Volume, by material and method

C5H3AgN6 (P21/c). Calculations give 10.2 Å³/atom with r²SCAN+rVV10+SOC, 9.693 Å³/atom with DFT-LDA, 10.8 Å³/atom with DFT (PBEsol), 10.77 Å³/atom with r2SCAN meta-GGA, 10.37 Å³/atom with r²SCAN+D4, 10.2 Å³/atom with r²SCAN+rVV10 and 11.21 Å³/atom with MS0. In the lab it is 10.72 Å³/atom (273 K, diffraction).

C7H8N2O3S (P-1). Calculations give 9.34 Å³/atom with r²SCAN+rVV10. Measurements give 9.81 Å³/atom (110 K, diffraction).

CsC4O3SF9 (P21). Calculations give 14 Å³/atom with r²SCAN+rVV10. In the lab it is 14.69 Å³/atom (173 K, diffraction).

CuC5O2N2H3Br (Pmc21). Calculations give 11.95 Å³/atom with r²SCAN+rVV10. Experiment gives 12.54 Å³/atom (293 K, diffraction).

C2H9ClFeN3O3S (P-1). Calculations give 10.57 Å³/atom with r²SCAN+rVV10. Experiment gives 11.19 Å³/atom (153 K, diffraction).

BaGa2B2O7 (Cmcm). Calculations give 12.48 Å³/atom with HSE06 hybrid DFT, 12.89 Å³/atom with SevenNet-l3i5 (machine-learned potential), 12.28 Å³/atom with DFT (PBEsol), 12.19 Å³/atom with r²SCAN+rVV10, 12.98 Å³/atom with MACE-MPA-0 (machine-learned potential) and 12.37 Å³/atom with r2SCAN meta-GGA. Measurements give 12.36 Å³/atom (diffraction).

C10H14B2CdCl4N2O4 (P-1). Calculations give 10.88 Å³/atom with r²SCAN+rVV10. In the lab it is 11.19 Å³/atom (173 K, diffraction).

C9H6N2O2S (P-1). Calculations give 10.47 Å³/atom with r²SCAN+rVV10. Experiment gives 11.22 Å³/atom (293 K, diffraction).